Simulation summary

| compound | space group | system | theory | lattice thermal conductivity along c at 300 K by the Boltzmann equation in r2SCAN [W/(m K)] | expt. |
|---|---|---|---|---|---|
| monoclinic CuTeSeI | #14 | temperature: 300 | r2SCAN+rVV10 | 0.73 | - |
| cubic MgBe$_3$O$_4$ | #215 | temperature: 300, grain: 20 | r2SCAN meta-GGA | 48.37 | - |
| orthorhombic ZnAl$_2$SiN$_4$ | #31 | temperature: 300 | r2SCAN meta-GGA | 77.17 | - |
| orthorhombic SiBAs | #44 | temperature: 300, grain: 20 | r2SCAN meta-GGA | 113.80 | - |
| KAsS2 | C2/c | temperature: 300 | r2SCAN+rVV10 | 0.41 | - |
| tetragonal AgCuMgGeTe$_4$ | #82 | temperature: 300 | r2SCAN meta-GGA | 2.29 | - |
| ErLuH2O2 | P-4m2 | temperature: 300, grain: 20 | r2SCAN meta-GGA | 29.53 | - |
| tetragonal aluminum orthotantalate (AlTaO$_4$) | #109 | temperature: 300 | r2SCAN meta-GGA | 10.66 | AlTaO4 (C2/m): thermal conductivity = 3.9 W/(m K) (polycrystal, 94.5% dense, 298 K, laser flash with DSC heat capacity) |
| 3R-LaCuO$_2$ | - | temperature: 300 | r2SCAN meta-GGA | 20.03 | - |
| rhombohedral MgPtO$_3$ | #148 | temperature: 300 | r2SCAN meta-GGA | 13.74 | - |
| tetragonal In$_2$AsP | #115 | temperature: 300 | r2SCAN meta-GGA | 40.08 | - |
| KBaBi | F-43m | temperature: 300 | r2SCAN meta-GGA | 2.69 | - |
| Nb2MoSiTe6 | Pnma | temperature: 300 | r2SCAN+rVV10 | 13.29 | - |
| orthorhombic PbCdSiSe$_4$ | #43 | temperature: 300 | r2SCAN+rVV10 | 0.52 | - |
| trigonal LuAlTeO$_6$ | #149 | temperature: 300 | r2SCAN meta-GGA | 11.45 | - |
| hexagonal tungstic oxide (WO$_3$) | #168 | temperature: 300 | r2SCAN meta-GGA | 9.10 | - |